{"compound": "In5GaN2As4", "space_group": "Cm", "system": "-3% biaxial strain in the (010) plane", "method": "r2SCAN meta-GGA", "volume [Å³ per atom]": 22.1}
{"compound": "AuCo₂Hf₂", "space_group": "P4/mbm", "method": "PET-OMat-S (machine-learned potential)", "volume [Å³ per atom]": 15.9}
{"compound": "BaCd2Al", "space_group": "Cmcm", "method": "DFT (PBEsol)", "volume [Å³ per atom]": 26.4}
{"compound": "Ir₂YP₂", "space_group": "P4/nmm", "method": "rMS-RPBEl", "volume [Å³ per atom]": 16.0}
{"compound": "AgSnBi", "space_group": "P42/mmc", "method": "SevenNet-0 (machine-learned potential)", "volume [Å³ per atom]": 28.3}
{"compound": "Ga₂AlZn₃Hf", "space_group": "C2/c", "method": "DFT (PBEsol)", "volume [Å³ per atom]": 17.5}
{"compound": "BiHfMg", "space_group": "P4/nmm", "method": "LAK", "volume [Å³ per atom]": 25.0}
{"compound": "high cristobalite (silica)", "method": "DFT-LDA", "volume [Å³ per atom]": 16.8, "measured": "volume 15.04 Å³/atom (diffraction)"}
{"compound": "WTiS2Se2", "space_group": "P-6m2", "system": "+2.4% biaxial strain in the (0001) plane", "method": "GFN1-xTB (tight binding)", "remark": "doubtful: it relaxed to a cell whose proportions differ from the given one's by over 8%", "volume [Å³ per atom]": 18.4}
{"compound": "Cu₂BeGeS₄", "space_group": "Ama2", "method": "DFT-LDA", "volume [Å³ per atom]": 16.6}
{"compound": "HfZrTi2Fe2Ru2", "space_group": "P-4m2", "method": "SevenNet-l3i5 (machine-learned potential)", "volume [Å³ per atom]": 15.4}
{"compound": "TaS2", "space_group": "R-3m", "method": "r2SCAN+D3(BJ)", "volume [Å³ per atom]": 19.7, "measured": "TaS2 (Fmm2): volume 35.06 Å³/atom (diffraction)"}
{"compound": "HfScNO₂", "space_group": "I2₁2₁2₁", "method": "DFT (PBEsol)", "volume [Å³ per atom]": 12.0}
{"compound": "OsRbCsO₄", "space_group": "I4̄", "method": "BLYP", "volume [Å³ per atom]": 28.8}
{"compound": "HfYSb", "space_group": "P4/nmm", "method": "WC", "volume [Å³ per atom]": 24.4}
{"compound": "Al₃Ga₄N₃As₄", "space_group": "Imm2", "method": "r2SCAN meta-GGA", "volume [Å³ per atom]": 17.0}
{"compound": "SnSr₂GeP₄", "space_group": "I4̄", "method": "r2SCAN meta-GGA", "volume [Å³ per atom]": 26.0}
{"compound": "SnCdBeO₄", "space_group": "P4̄2₁m", "method": "DFT (PBEsol)", "volume [Å³ per atom]": 12.6}
{"compound": "TaCoCu4", "space_group": "F-43m", "method": "SCAN+rVV10", "volume [Å³ per atom]": 11.9}
{"compound": "C₇H₈O₂Te", "space_group": "P1̄", "system": "ε_[010] = -1.5%, uniaxial", "method": "r2SCAN+rVV10", "volume [Å³ per atom]": 10.4}
{"compound": "NiFeZr₄As₂", "space_group": "Pm", "method": "N12", "volume [Å³ per atom]": 17.0}
{"compound": "Hf₂CN", "space_group": "P4/nmm", "method": "DFT-LDA", "volume [Å³ per atom]": 11.6}
{"compound": "NiCo", "space_group": "Pmma", "system": "at 20 gigapascals", "method": "DFT (PBEsol)", "volume [Å³ per atom]": 9.7}
{"compound": "TaFeCa₂O₆", "space_group": "P4/mmm", "method": "r2SCAN meta-GGA", "volume [Å³ per atom]": 12.2}
{"compound": "Ir₂FeCd", "space_group": "Fm3̄m", "method": "DFT (PBEsol)", "volume [Å³ per atom]": 14.7}
{"compound": "RuInO4", "space_group": "P21/c", "method": "r2SCAN meta-GGA", "volume [Å³ per atom]": 11.8}
{"compound": "InPd₂Pt₃", "space_group": "Fddd", "system": "biaxially strained by -3% in the (001) plane", "method": "r2SCAN meta-GGA", "volume [Å³ per atom]": 15.5}
{"compound": "TaW7", "space_group": "C2/m", "system": "+1.6% uniaxial strain along [100]", "method": "SevenNet-0 (machine-learned potential)", "volume [Å³ per atom]": 16.5}
{"compound": "In3AlP2Sb2", "space_group": "P3m1", "system": "-0.5% biaxial strain in the (10-10) plane", "method": "PET-OMAD-S (machine-learned potential)", "volume [Å³ per atom]": 28.1}
{"compound": "Pd6PTe2", "space_group": "I4mm", "method": "DFT (PBEsol)", "volume [Å³ per atom]": 17.7}
{"compound": "Sn₃Ti₂S₂Se₈", "space_group": "P3m1", "method": "rev-vdW-DF2", "volume [Å³ per atom]": 24.0}
{"compound": "FeScSi", "space_group": "Pnma", "method": "r2SCAN meta-GGA", "volume [Å³ per atom]": 14.5}